HISS run on MgInCu4 [F-43m] finished: electronic density of states near the Fermi level (within about 0.2 eV) = 0.376 states/eV per atom
DFT-PBEsol run on NiAs-type SnCu [P63/mmc, hexagonal] finished: electronic density of states near the Fermi level (within about 0.2 eV) = 0.313 states/eV per atom, mean carrier speed at the Fermi energy = 11.34 10⁵ m/s, G_Hill = 39.09 GPa, Young's modulus E in the Hill approximation = 102.7 GPa, elastic modulus C11 = 131.3 GPa, elastic modulus C12 = 83.04 GPa
vdW-DF2 run on AlB2-type CrB2 [P6/mmm], +2.25% biaxial strain in the (11-20) plane finished: electronic density of states near the Fermi level (within about 0.2 eV) = 0.613 states/eV per atom, mean carrier speed at the Fermi energy = 2.972 10⁵ m/s, spin polarization around the Fermi energy = 53.89 %, maximum spin magnetic moment on a single atom = 1.828 μB; vs lab value: unstrained CrB2 (hexagonal C32 (AlB2-type), P6/mmm): ordered moment 0.5 μB (single crystal, for Cr, neutron scattering)
WC run on AuAg4Sn [C2/m] finished: electronic density of states near the Fermi level (within about 0.2 eV) = 0.274 states/eV per atom
DFT-r2SCAN run on LuCu4Au [F-43m, cubic] finished: electronic density of states near the Fermi level (within about 0.2 eV) = 0.546 states/eV per atom
optB86b-vdW run on Fe4Ir [I4/m, tetragonal] finished: electronic density of states near the Fermi level (within about 0.2 eV) = 0.900 states/eV per atom, spin polarization around the Fermi energy = 11.16 %, maximum spin magnetic moment on a single atom = 2.550 μB
rVV10 run on TiMoSe3Te [P3m1, trigonal] finished: electronic density of states near the Fermi level (within about 0.2 eV) = 0.444 states/eV per atom, G_Hill = 21.38 GPa, Young's modulus E in the Hill approximation = 55.21 GPa, elastic modulus C11 = 124.3 GPa, elastic modulus C12 = 40.12 GPa, elastic modulus C13 = 15.34 GPa
WC run on Ru3ZnAl4 [Pmmm, orthorhombic] finished: electronic density of states near the Fermi level (within about 0.2 eV) = 0.333 states/eV per atom
DFT-HSE06 run on Lu2ScInO [P4/mmm], on the lattice of Y2ScInO finished: electronic density of states near the Fermi level (within about 0.2 eV) = 0.670 states/eV per atom
r2SCAN+rVV10 run on NbNiGe [P63mc, hexagonal] finished: electronic density of states near the Fermi level (within about 0.2 eV) = 0.539 states/eV per atom
r2SCAN+rVV10 run on palladium diantimonide (PdSb2) [Pnnm, orthorhombic] finished: electronic density of states near the Fermi level (within about 0.2 eV) = 0.393 states/eV per atom
GAM run on Pd3Ge2 [P-3m1, trigonal] finished: electronic density of states near the Fermi level (within about 0.2 eV) = 0.649 states/eV per atom
DFT (LDA) run on TaMoSe2Te2 [P3m1, trigonal], -0.8% (0001) biaxial strain finished: electronic density of states near the Fermi level (within about 0.2 eV) = 0.509 states/eV per atom
DFT-r2SCAN run on W5Mo [P4/mmm, tetragonal] finished: electronic density of states near the Fermi level (within about 0.2 eV) = 0.439 states/eV per atom
TM run on Hf4PtPd [P4/mmm, tetragonal], +2.4% axial strain along [001] at fixed cross-section finished: electronic density of states near the Fermi level (within about 0.2 eV) = 0.587 states/eV per atom, σ_uniaxial (tensile > 0) = 4.152 GPa
DFT-HSE06 run on IrSi2 [P-62m, hexagonal], lattice fixed to that of IrGa2 finished: electronic density of states near the Fermi level (within about 0.2 eV) = 0.495 states/eV per atom
vdW-DF3-opt2 run on PtPdAgSb [F-43m] finished: electronic density of states near the Fermi level (within about 0.2 eV) = 0.402 states/eV per atom, mean carrier speed at the Fermi energy = 7.120 10⁵ m/s
TM run on iridium monoboride (IrB) [P4/nmm, tetragonal] finished: electronic density of states near the Fermi level (within about 0.2 eV) = 0.323 states/eV per atom, mean carrier speed at the Fermi energy = 5.252 10⁵ m/s
GAM run on Lu3Ag2Al [P-3m1, trigonal] finished: electronic density of states near the Fermi level (within about 0.2 eV) = 0.729 states/eV per atom
OFR2 run on ditantalum silicide (Ta2Si) [I4/mcm, tetragonal], +2.4% (110) biaxial strain finished: electronic density of states near the Fermi level (within about 0.2 eV) = 0.559 states/eV per atom, E_strain = 22.60 meV atom⁻¹, average in-plane normal stress (+ tensile, − compressive) = 9.254 GPa
DFT-PBEsol run on BaMgPd2Cd2 [P-3m1, trigonal] finished: electronic density of states near the Fermi level (within about 0.2 eV) = 0.433 states/eV per atom
HSE06+D3(BJ) run on Ti3Te2 [I4/mmm, tetragonal] finished: electronic density of states near the Fermi level (within about 0.2 eV) = 0.469 states/eV per atom
DFT-r2SCAN run on In2AuBi3 [Cm] finished: electronic density of states near the Fermi level (within about 0.2 eV) = 0.454 states/eV per atom, G_Hill = 16.55 GPa, Young's modulus E in the Hill approximation = 44.82 GPa, Poisson's ratio from the Hill-averaged bulk and shear moduli = 0.354, longitudinal wave speed c_L in a polycrystal = 2.674 km s⁻¹, transverse acoustic velocity v_T in polycrystalline form = 1.272 km s⁻¹
DFT-HSE06 run on Ti5W4 [P-3m1] finished: electronic density of states near the Fermi level (within about 0.2 eV) = 0.825 states/eV per atom
DFT (LDA) run on Ni2Cu3 [R-3m] finished: electronic density of states near the Fermi level (within about 0.2 eV) = 0.678 states/eV per atom, maximum spin magnetic moment on a single atom = 0.001 μB
DFT (LDA) run on Ca3Zn2Ga [P4/mmm, tetragonal], +1% (100) biaxial strain, out-of-plane dimension fixed finished: electronic density of states near the Fermi level (within about 0.2 eV) = 0.556 states/eV per atom
DFT-HSE06 run on CrB-type yttrium monosilicide [Cmcm, orthorhombic], +1.6% axial strain along [100] at fixed cross-section finished: electronic density of states near the Fermi level (within about 0.2 eV) = 0.422 states/eV per atom, mean carrier speed at the Fermi energy = 5.458 10⁵ m/s, E_strain = 2.784 meV atom⁻¹, σ_uniaxial (tensile > 0) = 2.584 GPa
r2SCAN-L run on Sc2Sn [P63/mmc, hexagonal] finished: electronic density of states near the Fermi level (within about 0.2 eV) = 1.506 states/eV per atom
DFT-PBEsol run on MnFePd [I4mm, tetragonal] (remark: not the ground state) finished: electronic density of states near the Fermi level (within about 0.2 eV) = 0.814 states/eV per atom, mean carrier speed at the Fermi energy = 2.743 10⁵ m/s, spin polarization around the Fermi energy = -41.36 %, G_Hill = 67.14 GPa, Young's modulus E in the Hill approximation = 177.1 GPa, maximum spin magnetic moment on a single atom = 3.448 μB
BEEF-vdW run on Ni5Ge [C2/m, monoclinic] finished: electronic density of states near the Fermi level (within about 0.2 eV) = 1.290 states/eV per atom, spin polarization around the Fermi energy = -38.13 %, maximum spin magnetic moment on a single atom = 0.258 μB
DFT-HSE06 run on YMgAl [P-62m, hexagonal] finished: electronic density of states near the Fermi level (within about 0.2 eV) = 0.397 states/eV per atom
r2SCAN+SOC run on TaNb2Mo5 [I4/mmm, tetragonal], lattice fixed to that of TaW2Mo5 finished: electronic density of states near the Fermi level (within about 0.2 eV) = 0.471 states/eV per atom